Calculated properties

2H-WSe2 [P63/mmc] by SevenNet-l3i5+D3(BJ) (machine-learned potential) => atomic volume 20.0 Å^3/atom [experimental value: volume = 20.15 Å³/atom (diffraction)]